Crystal & Symmetry & Case & Method & Remark & Result & expt. \\
\hline
In1 N1 Y3 & Pm$\bar{3}$m & - & hybrid DFT (HSE06) & without LO-TO splitting & maximum zone-center phonon frequency (no LO-TO splitting) 407 cm^-1 & - \\
Ge1 Mn3 & I4/mmm & under biaxial strain of +1% in the (100) plane & PBEsol+SOC & not the ground state & electronic DOS in a window of about ±0.2 eV centered on the Fermi energy 0.761 states/eV per atom; maximum site-projected spin moment 1.787 Bohr magnetons; magnitude of the largest atomic orbital magnetic moment 0.023 Bohr magnetons & unstrained Ge1 Mn3 (D0_22, I4/mmm): ordered moment = 3.3 μB (for Mn, 298 K, composition Mn3.4Ge, site I, alternative solution) \\
Al4 Ca1 Zn1 & F$\bar{4}$3m & - & PET-OMAD-S (machine-learned potential) & - & lowest zone-centre optic mode frequency (negative when imaginary) -33.19 cm^-1 & - \\
B2 Ba1 Cu2 & I4/mmm & - & hybrid DFT (HSE06) & - & calculated E$_g$ 0.00 eV & - \\
Cd1 P2 Sr2 & P3m1 & - & DFT (r2SCAN) & - & electron band mass 0.09 m0 & - \\
Al2 B1 Ga1 Sb4 & Pmm2 & - & WC & - & ΔH$_f$ 0.08 eV atom⁻¹ & - \\
Be1 Rb1 Sb1 & P$\bar{6}$m2 & - & DFT-PBEsol & doubtful & mean high-frequency relative permittivity 7.890; lattice thermal conductivity κ$_L$ along c at room temperature 2.241 W m⁻¹ K⁻¹; directionally averaged long-wavelength refractive index 2.809 & - \\
Cd3 Mg2 Se6 Zn1 & P1 & - & hybrid DFT (HSE06) & doubtful: it includes the strain energy of another functional's geometry & energy of mixing ΔE$_{mix}$ (reference states: MgZn$_2$Se$_3$ and MgCd$_2$Se$_3$, both in space group Cmc21) 3.362 meV per atom & - \\
As1 O3 Y1 & R3m & using the InAsO$_3$ cell parameters & hybrid DFT (HSE06) & - & calculated lowest direct band-gap energy E$_{dir}$ 5.835 eV & - \\
B1 Na1 Rh3 & P6/mmm & - & hybrid DFT (HSE06) & - & cell volume per atom 13.8 A^3/atom & - \\
tantalum & Im$\bar{3}$m & under biaxial strain of -1% in the (111) plane & MS-B86bl & - & cell volume per atom 17.6 A^3/atom & unstrained Ta (Im-3m): volume = 18.01 Å³/atom (diffraction) \\
Fr3Cs2HBr4 & C2/m & - & DFT-PBEsol & - & ΔH$_f$ -1.49 eV atom⁻¹ & - \\
Ga1 Sb3 Se1 Te5 & Pm & - & rVV10 & - & ΔH$_f$ -0.15 eV atom⁻¹ & - \\
Li1 S1 Se1 Y1 & R3m & - & hybrid DFT (HSE06) & - & calculated E$_g$ 2.66 eV & - \\
In1 Ir7 & Fm$\bar{3}$m & - & DFT-PBEsol & - & Poisson's ratio (Hill) 0.266; v$_L$ (polycrystal) 5.290 km s⁻¹; transverse acoustic velocity v$_T$ in polycrystalline form 2.988 km s⁻¹; Debye temperature from elastic constants 405.2 K & - \\
Fe2 Ga2 Si1 & C2/m & - & DFT-PBEsol & - & highest zone-center phonon frequency of the computed cell 407.7 cm^-1 & - \\
Ag4Au4Ge & I4/mmm & - & MACE-MPA-0 (machine-learned potential) & - & stiffness matrix element C44 22.78 GPa; Poisson's ratio (Hill) 0.412; v$_L$ (polycrystal) 2.985 km s⁻¹; transverse acoustic velocity v$_T$ in polycrystalline form 1.153 km s⁻¹; Debye temperature from elastic constants 148.5 K & - \\
Ni1 O2 Pd1 & R$\bar{3}$m & under biaxial strain of +1% in the (0001) plane & MACE-MPA-0 (machine-learned potential) & - & cell volume per atom 11.6 A^3/atom & - \\
Hf3 La1 & P$\bar{6}$m2 & - & r2SCAN+SOC & - & ΔH$_f$ 0.16 eV atom⁻¹ & - \\
Cs2 H9 Ni3 Rb1 & R$\bar{3}$m & - & DFT (r2SCAN) & - & ρ$_{calc}$ 4.556 g/cm3; average nearest-neighbor distance 1.960 Å; cell length a 5.873 Å; cell parameter along the c axis 19.64 Å; mean bond length between the Ni site and its 6 nearest neighbours 1.736 Å & - \\
Au1 Ba2 Cu1 & P4/mmm & - & DFT-PBEsol & - & calculated E$_g$ 0.00 eV & - \\
Al1 B2 Ga1 P4 & Pm & under biaxial strain of -0.8% in the (100) plane & mBJ & - & calculated lowest direct band-gap energy E$_{dir}$ 1.273 eV & - \\
Cd3Se2Te & P3m1 & +3% biaxial strain in the (0001) plane & DFT (r2SCAN) & - & lowest zone-centre optic mode frequency (negative when imaginary) 20.54 cm^-1 & - \\
La2NiSn3 & Pmm2 & - & PET-OMat-S (machine-learned potential) & without LO-TO splitting & maximum zone-center phonon frequency (no LO-TO splitting) 250 cm^-1 & - \\